Computed values

SC16 gallium arsenide / DFT-r2SCAN / mean atomic volume: 21.1 Å³/atom [experiment: GaAs (F-43m): volume 22.59 Å³/atom (diffraction)]
trigonal ordered MoReS1.5Te2.5 [P3m1], at 1.5 GPa / rVV10 / mean atomic volume: 22.5 Å³/atom
orthorhombic TaAlRu [Pmma] / PET-OMAD-S (machine-learned potential) / compression modulus: 191 GPa
tetragonal BaVMnP2 [I-4m2] / DFT-PBEsol (remark: doubtful) / density of states within about 0.2 eV of the Fermi energy: 0.606 states/eV per atom / spin polarisation of the electronic states near the Fermi level: -31.96 % / largest single-site spin moment (m_max): 2.061 μ_B
rock-salt sodium fluoride, +0.8% biaxial strain in the (001) plane / TASK / average electron effective mass: 0.62 m_0
rhombohedral carbon dioxide [R-3c], at 2 GPa / r²SCAN+rVV10 / mean atomic volume: 12.0 Å³/atom [experiment: CO2 (Pa-3) at ambient pressure: volume 14.82 Å³/atom (150 K, diffraction)]
monoclinic LaY5Bi6 [C2/m], -0.8% uniaxial strain along [100] / DFT-PBEsol / mean atomic volume: 31.1 Å³/atom
UCu2P2O10 [C2/m], +1% biaxial strain in the (010) plane / DFT-PBEsol / largest single-site spin moment (m_max): 0.611 μ_B / strain energy per atom: 1.114 meV/atom / mean in-plane normal stress in the tension-positive convention: 1.295 GPa
trigonal In4Bi [P-3m1] / MACE-MPA-0 (machine-learned potential) / minimum optical phonon frequency ω_min at the Γ point (imaginary modes negative): 12.58 cm⁻¹
monoclinic ordered CrZr0.5Ti0.5N2 [C2/m], spins 120° spiral / DFT (LDA) / magnetic moment: 0.00 Bohr magnetons per atom
orthorhombic ordered Ba0.5Sr0.5ZrO3 [Pmma], Pmma order with 33% unlike pairs / LAK (remark: doubtful: it includes the strain energy of another functional's geometry) / energy relative to the Imm2 ordering: -1.511 meV/atom
monoclinic C16H24Br4CuN2 [C2] / HSE06+D3 / mean atomic volume: 11.3 Å³/atom
hexagonal NaLaNiCuAs2 [P-6m2], +0.8% biaxial strain in the (0001) plane / DFT-r2SCAN / strain component in the direction normal to (0001): -0.677 %
monoclinic Mn2Ag2AsS6 [C2/c] / WC / density of states within about 0.4 eV of the Fermi energy: 0.392 states/eV per atom / spin polarisation of the electronic states near the Fermi level: -48.57 %
elpasolite Cs2KAlF6 / DFT-HSE06 / calculated bandgap energy: 9.23 eV
monoclinic CH7P7O4 [Pc], at 3 GPa / HSE06+D3(BJ) (remark: doubtful) / hole effective mass (harmonic mean over directions): 1.157 m_0